DFT results

r2SCAN meta-GGA predicts that MnFeSb (space group F-43m) has a ΔE_f of 0.01 eV per atom.

PBE0 predicts that ScAl(OH)6 (space group R-3) has a ΔE_f of -1.92 eV per atom.

DFT (PBE) gives VOF2 (space group P3121) a net spin moment of 0.00 μB/atom.

r2SCAN meta-GGA gives LiMoO2 (space group P-1) a ΔE_f of -2.11 eV per atom.

DFT (PBE) predicts that Eu2CoGa7 (space group Amm2) has a maximum local magnetic moment of 6.71 Bohr magnetons, a J_s of 0.01 T, a magnitude of the spin polarisation of the Fermi-level density of states of 6 % and an energy gain of the FM state over the most stable alternative spin configuration of -10 meV per magnetic atom.

DFT (PBE) gives Ag2Bi6Te5S5 (space group Pm) a ΔE_f of -0.25 eV per atom.

DFT (PBE) gives SrSO3 (space group P21/m) a ΔE_f of -2.16 eV per atom. In experiments on SrSO3 (phase not stated), the formation enthalpy is -1177 kJ/mol (298 K).

r²SCAN+U predicts that Na3Mn2O5 (space group P-1) (remark: the magnetic order is undecided) has a maximum local magnetic moment of 3.41 Bohr magnetons, a J_s of 0.79 T and an energy gain of the FM state over the most stable alternative spin configuration of 0.0 meV per magnetic atom.

DFT (PBE) predicts that CoFeTi2O6 (space group R3) has a volume per atom of 10.4 A^3/atom.

r2SCAN meta-GGA predicts that Tl2BiTe (space group I4/mcm) has a net spin moment of 0.00 μB/atom.

r2SCAN meta-GGA gives La2MgZn2 (space group P4/mbm) (non-spin-polarized) a volume per atom of 27.0 A^3/atom.

r²SCAN+rVV10 predicts that Rb2S3 (space group Cmc21) has a net spin moment of 0.00 μB/atom.

r²SCAN+rVV10 gives CsVF6 (space group P63mc) a volume per atom of 19.5 A^3/atom.

r²SCAN+rVV10 predicts that Cs4CrSiP4 (space group I222) (remark: the magnetic order is undecided) has a net spin moment of 0.20 μB/atom.

r2SCAN meta-GGA gives OsPTe (space group P21/c) a volume per atom of 18.8 A^3/atom.

r²SCAN+U predicts that FeRu(BO3)2 (space group P-1) has a calculated minimum direct band gap of 0.21 eV.

PBEsol, quasi-harmonic to first order predicts that BaSr4O5 (space group I4/m) has an α_L (directional mean, 300 K, PBEsol) of 13.8 ×10⁻⁶ K⁻¹, a linear thermal expansivity α averaged from 300 K to 1000 K using the PBEsol functional of 14.6 ×10⁻⁶ K⁻¹, a GGA-PBEsol mean Grüneisen coefficient at 300 K of 1.69 and an isochoric thermal pressure coefficient at 300 K calculated with the PBEsol functional of 3.61 MPa/K.

r²SCAN+rVV10 predicts that GaZrSe3 (space group P3m1) has a net spin moment of 0.00 μB/atom.

DFT (PBE) gives Tl2CrO4 (space group P-3m1) a volume per atom of 19.6 A^3/atom. In experiments on Tl2CrO4 (Pnma), the volume is 17.92 Å³/atom (diffraction).

the learned potential PET-MAD (on structures that it relaxed and DFT didn't) predicts that K2SbF5 (space group Cmcm) (ion: K, by: vacancy) has a potassium vacancy migration energy E_m (machine-learning interatomic potential) of 0.52 eV and a 3D percolation barrier for potassium vacancy hopping, computed with a machine-learning force field (MLFF) of 1.09 eV.

r2SCAN meta-GGA gives Ce2Co5P3 (space group P-4m2) a ΔE_f of -0.84 eV per atom.

DFT-LDA predicts that 1T-MnO2 (compare: structure) has a LDA equilibrium volume of 10.02 A^3/atom, an E_f (LDA) of -1.803 eV per atom and a largest magnetic moment on any atom from DFT-LDA of 2.42 Bohr magnetons. In experiments on MnO2 (P42/mnm), the volume is 9.30 Å³/atom (diffraction). In experiments on MnO2 (pyrolusite, β, P42/mnm), the formation enthalpy is -520.03 kJ/mol.

HSE06 hybrid DFT gives ilmenite-type LiAsO3 (space group R-3) a net spin moment of 0.00 μB/atom.

DFT (PBE) gives W3Tc (space group Pm-3n) a ΔE_f of 0.05 eV per atom.

DFT (PBE) gives PO2 (space group C2) a net spin moment of 0.00 μB/atom.

r2SCAN meta-GGA gives CeMgF6 (space group Fm-3m) a net spin moment of 0.00 μB/atom.

PBE0 gives Li3AlF6 (space group Fm-3m) a net spin moment of 0.00 μB/atom.

HSE06 hybrid DFT predicts that BaZnO2 (space group P3121) has a ΔE_f of -2.11 eV per atom.

r²SCAN+U gives FeCl3 (space group R-3c) a mass per unit volume of 3.10 g/cm3 and a ΔE vs. competing phases of 82 meV/atom. When FeCl3 (R-3) is measured, the density is 2.898 g/cm³ (298 K).

HSE06 hybrid DFT gives Cs2Zn3O4 (space group Ibam) a ΔE_f of -1.38 eV per atom.

r2SCAN meta-GGA predicts that TlOF (space group Pnma) has a ΔE vs. competing phases of -37 meV/atom.

DFT (PBE) predicts that BaCaGe (space group Pnma) has a net spin moment of 0.00 μB/atom.